First-principles data

1. rhombohedral NaBiS2 (sodium bismuth disulfide) (R-3m): DFT-HSE06 theoretical smallest direct gap 2.251 eV; vs measured: NaBiS2 (alloy, Fm-3m): band gap 1.4 eV (nanostructure, optical absorption)